DFT results

[GGA-PBEsol] Heusler TiRu2Al (Fm-3m, No. 225): mean atomic volume = 14 Å³/atom
[GGA-PBEsol] monoclinic ordered Al0.6In0.2Ga0.2As (Pm, No. 6): mean atomic volume = 24 Å³/atom
[GGA-PBEsol] orthorhombic In2Ga (Fmmm, No. 69): mean atomic volume = 23 Å³/atom
[PET-OMat-S (machine-learned potential)] LaRu2P2 (I4/mmm): mean atomic volume = 18 Å³/atom
[GGA-PBEsol] TiMg (Pm-3m): mean atomic volume = 18 Å³/atom
[r2SCAN meta-GGA] monoclinic ordered Ga0.75Al0.25As0.5P0.5 (Cm, No. 8): mean atomic volume = 22 Å³/atom
[rVV10] trigonal ordered SnSe0.25S1.75 (P3m1, No. 156): mean atomic volume = 24 Å³/atom
[PET-OMat-S (machine-learned potential)] AlBN2 (R3m): mean atomic volume = 8 Å³/atom
[PET-OMat-S (machine-learned potential)] tetragonal disodium acetylide (NaC) (I41/acd, No. 142): mean atomic volume = 18 Å³/atom [measured: volume 18.12 Å³/atom (diffraction)]
[SevenNet-0+D3(BJ) (machine-learned potential)] hexagonal indium(II) telluride (InTe) (P-6m2, No. 187): mean atomic volume = 35 Å³/atom [measured: InTe (Fm-3m): volume 29.22 Å³/atom (diffraction)]
[PBE+D3(BJ)] rhombohedral tantalum disulphide (TaS2) (R-3m, No. 166): mean atomic volume = 19 Å³/atom [measured: TaS2 (Fmm2): volume 35.06 Å³/atom (diffraction)]
[PBE+D3(BJ)] Cd2MgZnSn4O12 (R3): mean atomic volume = 13 Å³/atom
[LAK] orthorhombic SrIrO3 (Cmcm, No. 63) (remark: doubtful): mean atomic volume = 13 Å³/atom
[GGA-PBE] Si7C (P-43m): mean atomic volume = 18 Å³/atom
[GGA-PBE] α-quartz germanium(IV) oxide: mean atomic volume = 14 Å³/atom [measured: volume 13.53 Å³/atom (diffraction)]
[GGA-PBEsol] HfZrTi2O8 (Pm): mean atomic volume = 18 Å³/atom
[PET-MAD-S 1.6 (machine-learned potential)] AgCl (F-43m): mean atomic volume = 27 Å³/atom [measured: AgCl (Fm-3m): volume 21.33 Å³/atom (diffraction)]
[Stillinger-Weber (force field)] tetragonal ordered Cd0.5Hg0.5Se (P-4m2, No. 115): mean atomic volume = 28 Å³/atom
[GGA-PBEsol] orthorhombic ordered Ge0.5SiSn0.5C (Imm2, No. 44): mean atomic volume = 15 Å³/atom
[MACE-MPA-0 (machine-learned potential)] α-stannous sulfide: mean atomic volume = 26 Å³/atom [measured: volume 24.31 Å³/atom (diffraction)]
[GGA-PBEsol] Heusler Co2MnGa: mean atomic volume = 11 Å³/atom
[PET-OMat-S (machine-learned potential)] SrGa2Al2 (C2/m): mean atomic volume = 22 Å³/atom
[PET-OMAD-S (machine-learned potential)] monoclinic LiSrB3S6 (Cc, No. 9): mean atomic volume = 20 Å³/atom [measured: volume 20.75 Å³/atom (diffraction)]
[GGA-PBEsol] rhombohedral ordered In1.5Ga0.5O3 (R3, No. 146): mean atomic volume = 12 Å³/atom
[GGA-PBE] monoclinic NaLiCoAlO4 (Cm, No. 8): mean atomic volume = 9 Å³/atom
[MACE-MPA-0 (machine-learned potential)] trigonal NiAuSn2 (P-3m1, No. 164): mean atomic volume = 20 Å³/atom
[GGA-PBEsol] trigonal GaBP2 (P3m1, No. 156): mean atomic volume = 16 Å³/atom
[r2SCAN+rVV10] rhombohedral ZrSn3O8 (R-3, No. 148): mean atomic volume = 11 Å³/atom
[PET-MAD-S 1.6 (machine-learned potential)] monoclinic SnSi5Ge5C (Pm, No. 6): mean atomic volume = 20 Å³/atom
[SevenNet-0 (machine-learned potential)] KNO3 (R3m): mean atomic volume = 16 Å³/atom [measured: volume 15.53 Å³/atom (298 K, diffraction)]
[r2SCAN+rVV10] trigonal CdH2O2 (P-3m1, No. 164): mean atomic volume = 10 Å³/atom [measured: CdH2O2 (Cm): volume 9.85 Å³/atom (diffraction)]
[GGA-PBEsol] rhombohedral TiAlO3 (R3c, No. 161): mean atomic volume = 9 Å³/atom